Simulation summary

Task: estimate the DD-RSH-CAM with spin-orbit coupling result for CuCaLiSiS4 in Pc, #7.
Answer: theoretical energy gap 4.6 eV

Q: What does DD-r²SCANH with spin-orbit coupling give for VTaCu2Ag2Cs2Te8 in P21, #4?
A: The theoretical energy gap is 1.5 eV.

Task: estimate the r²SCANh result for Cd2Sn2GeTe3Se2 in R3m.
Answer: theoretical energy gap 1.3 eV

Q: What does HSE06 give for ullmannite-type IrSbSe in P213, #198?
A: The theoretical energy gap is 1.9 eV.

Task: estimate the r²SCANh result for Mo2WMgN6 in R3m, #160.
Answer: theoretical energy gap 1.6 eV

Q: What does r²SCAN give for Ga2Mo3NbTi2 in C2, #5?
A: The theoretical energy gap is 0.0 eV.

Task: estimate the r²SCAN+rVV10 result for Bi3Ga8Sb5 in P1, #1.
Answer: theoretical energy gap 0.0 eV

As measured, PbFe0.5Nb0.5O3 (perovskite, Cm) has a band gap of 2.67 eV (ceramic).
Task: estimate the r²SCAN+U result for NbFePb2O6 in I4mm, #107.
Answer: theoretical energy gap 2.2 eV

Task: estimate the evGW0 result for AlBeZnAgSe4 in I-4, #82.
Answer: theoretical energy gap 3.2 eV

Measurements on Mg3Sb2 (α, P-3m1) find a band gap of 0.82 eV (298 K).
Q: What does r²SCAN give for Mg3Sb2 in Fdd2, #43?
A: The theoretical energy gap is 0.9 eV.

Task: estimate the HSE06 result for Sn3Ag3Cu3GeSi6P12 in R3m, #160.
Answer: theoretical energy gap 0.6 eV

Task: estimate the r²SCAN+rVV10 result for In4AlN5 in Cmc21.
Answer: theoretical energy gap 0.8 eV

Task: estimate the HSE06 result for K2CuAuS4 in Amm2.
Answer: theoretical energy gap 1.4 eV

Task: estimate the r²SCAN result for V2TiO7 in Pa-3, #205.
Answer: theoretical energy gap 2.4 eV

Q: What does r²SCAN give for Sn2MgSb3 in Immm, #71?
A: The theoretical energy gap is 0.0 eV.

Q: What does HSE06+D3 give for BiSbS3 in Pnma?
A: The theoretical energy gap is 1.6 eV.

Task: estimate the DD-RSH-CAM with spin-orbit coupling result for In3Ru in P42/mnm, #136.
Answer: theoretical energy gap 0.4 eV

Q: What does HSE06 give for HgZn2Be7Te10 in P-4m2?
A: The theoretical energy gap is 2.1 eV.

Q: What does G0W0 with spin-orbit coupling give for BAsO3 in Pna21, #33?
A: The theoretical energy gap is 8.1 eV.

Q: What does HSE06 give for Ar2CrF10 in R-3m, #166?
A: The theoretical energy gap is 2.8 eV.

Task: estimate the HSE06 result for Zr12O23 in P1, #1.
Answer: theoretical energy gap 2.1 eV

Task: estimate the r²SCAN result for Cs2Bi2V2WO12 in C2/c.
Answer: theoretical energy gap 3.5 eV

Q: What does HSE06 give for ordered CsHg0.75Zn0.25In0.5Ga0.5Te3 in C2/c, #15?
A: The theoretical energy gap is 1.8 eV.

Q: What does HSE06 give for ScBO3 in R32, #155?
A: The theoretical energy gap is 6.4 eV.